DFT results

We ran optB88-vdW on TiSiC₂ (space group R3m) (+2% biaxial strain in the (0001) plane, other dimensions held) and found that its hole conductivity effective mass (directional harmonic mean) is 1.432 m_0, its elastic strain energy is 12.22 meV/atom and its average in-plane stress (tensile positive) is 7.791 GPa.
We ran r2SCAN on Si₃As₃N (space group P6₃/m) (+3% biaxial strain in the (0001) plane) and found that its elastic strain energy is 16.32 meV/atom and its average in-plane stress (tensile positive) is 4.274 GPa.
When ScYAl₂O₆ (space group I4̄2m) (at 5 GPa) is calculated with LDA, the average volume per atom is 9 Å^3/atom.
We ran r2SCAN on TiGeO₄ (space group P4̄2₁m) (-2.25% biaxial strain in the (001) plane) and found that its average volume per atom is 10 Å^3/atom.
We ran r²SCAN+rVV10 on Ta₂N₂PI (space group Pc) (remark: doubtful: it includes the strain energy of another functional's geometry) and found that its enthalpy of formation is -0.7 eV atom⁻¹.
When ScNb₃ (space group P2/m) (-1% uniaxial strain along [100]) is calculated with PET-OMat-S (machine-learned potential), the average volume per atom is 19 Å^3/atom.
When FeCoPt (space group C2/m) is calculated with PBEsol, the enthalpy of formation is 0.0 eV atom⁻¹.
We ran MS2 on GaAl₂ (space group I4/mmm) (at 7.5 GPa) and found that its DOS within ~0.2 eV of E_F is 0.360 states/eV per atom.
We ran PBE on KLaHf₂O₆ (space group Amm2) (started as Amm2) and found that its a is 8.299 Å, its lattice parameter b is 5.811 Å, its lattice constant c is 5.848 Å, its ρ is 7.430 g/cm3, its ⟨d_NN⟩ is 2.192 Å and its shortest Hf nearest-neighbor distance is 2.049 Å.
When LaCo₂GeSi (space group I4mm) (-0.75% biaxial strain in the (110) plane) is calculated with MACE-MPA-0 (machine-learned potential), the average volume per atom is 16 Å^3/atom.
We ran MACE-MPA-0 (machine-learned potential) on Ta₂Nb₂Mo₂C₃ (space group C2/m) (-3% biaxial strain in the (001) plane) and found that its elastic strain energy is 38.89 meV/atom and its average in-plane stress (tensile positive) is -15.76 GPa.
When CdI2-type NiO₂ (-0.5% biaxial strain in the (0001) plane) is calculated with PET-MAD-S 1.6+D3(BJ) (machine-learned potential), the elastic strain energy is 0.613 meV/atom and the average in-plane stress (tensile positive) is -2.087 GPa.
In experiments on InGaO3 (β-Ga2O3 type, C2/m), the band gap is 3.3 eV (approximate). When hexagonal InGaO₃ is calculated with RPBE, the calculated smallest direct gap is 1.913 eV.
When PtNi₃Ge₄ (space group Pmc2₁) (+3% uniaxial strain along [100]) is calculated with WC, the DOS within ~0.4 eV of E_F is 0.319 states/eV per atom and the uniaxial stress (tension positive) is 2.483 GPa.
When a nanosheet of ordered TiS₁.₅Se₀.₅ is calculated with PBEsol, the calculated smallest direct gap is 0.400 eV.
When TiNiIn (space group Amm2) is calculated with SCAN, the net magnetization is 0.3 μB/atom.
As measured, SiC (P3m1) has a = 3.08, c = 35.277 Å (diffraction). As measured, SiC (mixed 4H and 6H, P63mc) has a density of 3.21 g/cm³ (ceramic, sintered with 1.5 wt% C added, about 0.6 wt% O in powder). We ran r2SCAN on 14H-SiC (space group P3m1) and found that its a is 3.078 Å, its lattice constant c is 35.23 Å, its ρ is 3.224 g/cm3, its ⟨d_NN⟩ is 1.885 Å, its minimum first-shell coordination distance d_min of C is 1.884 Å and its distance from carbon to the furthest atom in its first coordination sphere is 1.893 Å.
We ran PBE on GeBiSbTe₄ (space group C2/m) (-1% biaxial strain in the (001) plane) and found that its distance from bismuth to the furthest atom in its first coordination sphere is 3.355 Å and its ε_⊥ (normal to the (001) plane) is 0.959 %.
We ran LDA on HfWCN (space group P3m1) and found that its DOS within ~0.2 eV of E_F is 0.357 states/eV per atom and its mean magnitude of the group velocity on the Fermi surface is 3.687 10⁵ m/s.
We ran PBE on BaSrHfSnO₆ (space group Pmmm) (+0.8% uniaxial strain along [010]) and found that its elastic strain energy is 0.632 meV/atom and its uniaxial stress (tension positive) is 1.778 GPa.
We ran rev-vdW-DF2 on Sn₂HfS₅Se (space group P3m1) and found that its hole conductivity effective mass (directional harmonic mean) is 0.551 m_0.
When RhPtAl2 (space group P4/mmm) is calculated with SevenNet-0 (machine-learned potential) (remark: doubtful: it relaxed to a cell whose proportions differ from the given one's by over 8%), the c44 is 46.95 GPa, the Voigt-Reuss-Hill Poisson ratio ν_VRH is 0.434, the polycrystalline longitudinal sound velocity is 4.850 km/s, the shear sound speed (polycrystalline) is 1.652 km/s and the elastic-constant Debye temperature T_D is 231.8 K.
When orthorhombic LaScO₃ (space group Pnma) (+1% biaxial strain in the (001) plane) is calculated with PBEsol, the hole conductivity effective mass (directional harmonic mean) is 1.516 m_0, the elastic strain energy is 1.959 meV/atom and the average in-plane stress (tensile positive) is 2.559 GPa.
When Ba₂RuTaO₆ (space group Fm3̄m) (+3% uniaxial strain along [001]) is calculated with PBE, the DOS within ~0.2 eV of E_F is 0.344 states/eV per atom, the near-E_F spin polarization is -84.12 % and the maximum spin magnetic moment on a single atom is 0.740 μ_B.